1. ordered AlAs0.5Sb0.5 (P-4m2): DFT-PBEsol mean electron effective mass 0.13 electron masses
2. BiNbO4 (Cmmm): GW (G0W0 from PBE) calculated band gap 2.09 eV [experiment: BiNbO4 (phase not stated): band gap = 2.6 eV]
3. NiAs-type MnSe, +1% (0001) biaxial strain: DFT-PBEsol net magnetic moment 0.00 μB per atom
4. β-quartz SiO2: DFT (LDA) calculated smallest direct gap 7.124 eV [experiment: SiO2 (P42/mnm): optical gap = 8.75 eV (single crystal, 290 K, optical absorption threshold)]
5. Pb3CdO4, two-dimensional (2D) nanosheet, biaxial in-plane strain ε = +0.8%: HSE06@PBE calculated band gap 2.66 eV
6. PtOSe (P3m1): DFT-PBEsol (remark: doubtful: it includes the strain energy of another functional's geometry) formation energy -0.30 eV per atom
7. Ti2CaBaO6 (P4/mmm), at p = 4 GPa: GLLB-SC mean electron effective mass 0.74 electron masses
8. HgCd5Se6 (Cm), -2.4% uniaxial strain parallel to [100]: SevenNet-l3i5+D3(BJ) (machine-learned potential) energy relative to the unstrained cell 1.832 meV/atom, uniaxial stress, positive in tension -0.828 GPa